Simulation summary

C₂₂F₁₄ (C2/m), P = 2 GPa | r²SCAN+D3(BJ) | average volume per atom: 11.0 Å3/atom [experimental value: C22F14 (C2/m) at ambient pressure: volume 12.50 Å³/atom (diffraction)]
Sc2VAsO8 (I-4) | DFT (PBEsol) | average volume per atom: 10.3 Å3/atom
AlIn₂Cd₃ (Cmmm) | r2SCAN meta-GGA | average volume per atom: 23.3 Å3/atom
NiSi (C2/c) | SevenNet-l3i5 (machine-learned potential) | average volume per atom: 11.4 Å3/atom [experimental value: NiSi (Pnma): volume 12.09 Å³/atom (diffraction)]
SnAl₂MnO₆ (R3) | HSE06 hybrid DFT | average volume per atom: 9.9 Å3/atom
InNi₄U (F-43m), under uniaxial strain of +1.5% in the [110] direction | SevenNet-0 (machine-learned potential) | average volume per atom: 14.4 Å3/atom
LaInTeSe (Pm) | PET-MAD-S 1.6 (machine-learned potential) | average volume per atom: 29.6 Å3/atom
Fe₃Ti (Pm-3m) | MACE-MPA-0 (machine-learned potential) | average volume per atom: 12.5 Å3/atom
Cr₅Ta₃ (Cmmm), under uniaxial strain of +1.5% in the [010] direction | DFT (PBEsol) | average volume per atom: 13.7 Å3/atom
Nb6MoPd (Pmmm) | r2SCAN meta-GGA | average volume per atom: 17.3 Å3/atom
Mo₃SnS₇Te (P3m1) | r²SCAN+D3(BJ) | average volume per atom: 19.8 Å3/atom
Pt₄Sr₂Si₃ (I-4m2), -3% biaxial strain parallel to (100) | DFT-LDA | average volume per atom: 18.1 Å3/atom
Ti₂PdCu (Pm) | MACE-MPA-0 (machine-learned potential) | average volume per atom: 15.0 Å3/atom
MnPt3Pd (Imm2) | HSE06 hybrid DFT (remark: not the ground state; doubtful) | average volume per atom: 15.2 Å3/atom
ordered Cs₀.₂₅K₀.₂₅Na₀.₅MgP (I4mm) | N12 | average volume per atom: 24.5 Å3/atom
HgO (P3₂21) | vdW-DF-C09 | average volume per atom: 14.9 Å3/atom [experimental value: HgO (Imm2): volume 16.13 Å³/atom (diffraction)]
Sc₄La₂As₂S (Cm) | r2SCAN meta-GGA | average volume per atom: 24.2 Å3/atom
CsICl₆ (R-3), -1.5% biaxial strain parallel to (0001) | r2SCAN meta-GGA | average volume per atom: 30.5 Å3/atom
GaPd₆W (P4/mmm), -1% biaxial strain parallel to (100) | MACE-MPA-0 (machine-learned potential) | average volume per atom: 15.0 Å3/atom
VTe₂ (P6₃mc), +0.75% biaxial strain parallel to (0001) | r²SCAN+rVV10 (remark: doubtful) | average volume per atom: 26.5 Å3/atom [experimental value: unstrained VTe2 (C2/m): volume 24.47 Å³/atom (diffraction)]
SmNaCs₂Cl₆ (Fm-3m), P = 2 GPa | r2SCAN meta-GGA | average volume per atom: 29.4 Å3/atom
C₆H₁₈Cl₄P₂Si (P2₁/c), P = 2 GPa | PET-OMAD-S+D3(BJ) (machine-learned potential) | average volume per atom: 9.3 Å3/atom [experimental value: C6H18Cl4P2Si (P21/c) at ambient pressure: volume 11.17 Å³/atom (120 K, diffraction)]
double perovskite ScNaCs₂Cl₆ | HSE06 hybrid DFT | average volume per atom: 29.7 Å3/atom
Cu₂Au₈Mn (C2/m) | r2SCAN meta-GGA | average volume per atom: 16.3 Å3/atom